Calculated properties

trigonal diindium triselenide (In2Se3) in #164; HSE06+D3; theoretical least direct gap: 1.17 eV; density: 6.28 g/cm³; energy above competing phases: 11 meV/atom; vs experimental value: In2Se3 (orthorhombic): density 5.67 g/cm³; In2Se3 (phase not stated): smallest direct gap 1.42 eV (direct)
PrCd3P3 in P63/mmc; DFT-HSE06; volume: 24.1 Å³/atom; vs experimental value: volume 23.51 Å³/atom (diffraction)
orthorhombic rubidium tetraselenotungstate (Rb2WSe4) in #62; r²SCAN+rVV10; energy of formation: -0.98 eV/atom
TiAsTe in Immm, (011) surface; DFT-r2SCAN; work function: 4.98 eV
orthorhombic Sc4GeSe2 in #63; DFT-r2SCAN (remark: the magnetic order is undecided); net moment: 0.08 μB/atom
NbSe2Cl2 in P-1; r²SCAN+rVV10; lattice thermal conductivity along a at 300 K by the Boltzmann equation in r2SCAN: 4.99 W/(m K); lattice thermal conductivity along b at 300 K by the Boltzmann equation in r2SCAN: 7.20 W/(m K); lattice thermal conductivity along c at 300 K by the Boltzmann equation in r2SCAN: 1.95 W/(m K); free path beyond which half of the heat is carried at 300 K by the Boltzmann equation in r2SCAN: 55.9 nm; mean lattice thermal conductivity with one isotope of each element at 300 K by the Boltzmann equation in r2SCAN: 4.68 W/(m K); share of the heat-carrying phonons' scattering that is by four-phonon collisions at 300 K by the Boltzmann equation in r2SCAN: 5.3 %
orthorhombic Zr2Pd2Au intermetallic in #63; r²SCAN, from the optical spectrum; plasma energy of the free electrons: 3.38 eV
tetragonal rubidium strontium tin telluride (Rb2SrSnTe4) in #121; DFT-r2SCAN; energy of formation: -1.12 eV/atom
orthorhombic lanthanum neodymium telluride (LaNdTe3) in #62; r²SCAN+rVV10 (remark: 4f moments left out); net moment: 0.00 μB/atom
Cu2HgSiSe3S in Cm; DFT-HSE06; theoretical least direct gap: 1.08 eV
tetragonal copper beryllium gallium telluride (CuBe2GaTe4) in #121; DD-r²SCANH with spin-orbit coupling; excess of the least direct gap over the band gap by DD-r2SCANH: 0.70 eV
monoclinic calcium vanadium oxide (CaV2O4) in #14; r²SCAN+U; largest atomic moment: 1.50 μB; magnetisation: 0.00 T; lead of parallel spins over the best other order: -25 meV per magnetic atom; vs experimental value: ordered moment 1.06 μB (antiferromagnetic low-temperature phase, for V, neutron powder diffraction)
monoclinic tantalum vanadium carbide (TaV2C) in #12; DFT-r2SCAN; phonon-limited resistivity at 300 K: 33.4 μΩ cm
rhombohedral scandium tungsten oxide (Sc6WO12) in #148; DFT-HSE06; volume: 11.3 Å³/atom; vs experimental value: volume 11.64 Å³/atom (diffraction)
orthorhombic Ra2Sn intermetallic in #62; DFT-HSE06; theoretical band gap: 0.24 eV
tetragonal samarium nickel germanide (SmNi2Ge2) in #139, spin-orbit: if heavy; anisotropic Eliashberg theory in r²SCAN; superconducting temperature by anisotropic Eliashberg theory in r2SCAN, with any correction for spin-orbit coupling: 0.8 K